DFT results

With HISS, we obtain for cubic double perovskite Sr2AlNbO6 (biaxial ε∥ = +2.25%, (111) plane) a calculated bandgap of 5.21 eV.
When SiC (P63mc) is measured, the band gap is 3.0 eV (6H, UV-Vis-NIR transmission). Calculations on moissanite-6H (SiC) with optB88-vdW yield a calculated bandgap of 2.18 eV.
As measured, unstrained PtS2 (P-3m1) has a band gap of 0.95 eV (layer-type structure). Calculations on 1T-PtS2 in P-3m1 (+3.38% shear strain between [1-100] and [0001]) with HSE06+D3 yield a calculated bandgap of 1.28 eV.
Calculations on Y4RuNi3 in I4/mmm (I4/mmm configuration, 50% heteroatomic pairs) with GGA-PBEsol yield a calculated bandgap of 0.00 eV.
Calculations on Zr3SiN in Cmcm with r²SCAN yield a calculated bandgap of 0.00 eV.
Calculations on Sc4In3N7 in I4/mmm (at 3 GPa) with HSE yield a calculated bandgap of 1.51 eV.
With evGW0@r2SCAN, we obtain for NaLiWO4 in I-4 (cell parameters taken from NaLiCrO4) a calculated bandgap of 8.00 eV.
With GGA-PBEsol, we obtain for Ta3B4 in Immm (+1.5% uniaxial strain along [001]) a calculated bandgap of 0.00 eV.
With GW (G0W0 from PBE), we obtain for Na3Cl2Br in P-3m1 a calculated bandgap of 7.05 eV.
With LDA, we obtain for Co2Au10InSn3 in Cm (no spin) a calculated bandgap of 0.00 eV.
With HSE, we obtain for Fe3CoPd2Ni6 in P4mm a calculated bandgap of 0.00 eV.
In experiments on unstrained SnO (P4/nmm), the band gap is 0.7 eV (indirect, approximate). Calculations on SnO in Pmn21 (under +1.8% shear between [001] and [010]) with r2SCAN+D3(BJ) yield a calculated bandgap of 1.67 eV.
With LDA, we obtain for FePd2Au in R-3m a calculated bandgap of 0.00 eV.
As measured, Mg2Cu (Fddd) has a band gap of 0 eV (metallic, no gap). With rSCAN, we obtain for Mg2Cu in Fm-3m a calculated bandgap of 0.00 eV.
Calculations on RaPtCl6 in R-3m (+1.5% biaxial strain in the (0001) plane, other dimensions held) with MN12-SX yield a calculated bandgap of 3.35 eV.
With HSE, we obtain for Pb2SnCd2Te5 in R3m a calculated bandgap of 0.00 eV.